{"formula": "monoclinic AgPd2Ba2", "sg": "C2/c", "xc": "LDA", "cell volume per atom [Å³ per atom]": 24.6}
{"formula": "monoclinic YBa5C6", "sg": "C2/m", "case": "under uniaxial strain of +0.75% in the [010] direction", "xc": "PET-OMAD-S (machine-learned potential)", "cell volume per atom [Å³ per atom]": 21.9}
{"formula": "rhombohedral Hf5C4O", "sg": "R-3m", "xc": "GGA-PBEsol", "cell volume per atom [Å³ per atom]": 12.2}
{"formula": "orthorhombic PdPtSb4", "sg": "Imma", "xc": "r²SCAN", "cell volume per atom [Å³ per atom]": 23.9}
{"formula": "hexagonal V2ScB6", "sg": "P63/mmc", "xc": "PET-OMat-S (machine-learned potential)", "cell volume per atom [Å³ per atom]": 8.5}
{"formula": "rhombohedral HgZn3MnZr", "sg": "R3m", "case": "under uniaxial strain of +1.6% in the [0001] direction", "xc": "PET-OMat-S (machine-learned potential)", "cell volume per atom [Å³ per atom]": 17.3}
{"formula": "rhombohedral phosphorus (P)", "sg": "R-3m", "case": "under uniaxial strain of +1.2% in the [0001] direction", "experiment": "unstrained P (Cmce): volume = 19.03 Å³/atom (293 K, diffraction)", "xc": "rVV10", "cell volume per atom [Å³ per atom]": 25.7}
{"formula": "orthorhombic ordered In0.25Al0.75As", "sg": "Fmm2", "xc": "PET-OMat-S+D3(BJ) (machine-learned potential)", "cell volume per atom [Å³ per atom]": 24.0}
{"formula": "tetragonal Ca2BaNP", "sg": "P4/mmm", "case": "4.5 GPa", "xc": "r²SCAN", "cell volume per atom [Å³ per atom]": 23.0}
{"formula": "hexagonal InAu3Cu3Ag", "sg": "P-6m2", "case": "6 GPa", "xc": "r²SCAN", "cell volume per atom [Å³ per atom]": 15.3}
{"formula": "Ta8Si", "sg": "I4/mmm", "xc": "HSE06", "cell volume per atom [Å³ per atom]": 17.6}
{"formula": "tetragonal CdBaAsF", "sg": "P4/nmm", "case": "under uniaxial strain of -0.75% in the [001] direction", "xc": "LDA", "cell volume per atom [Å³ per atom]": 21.8}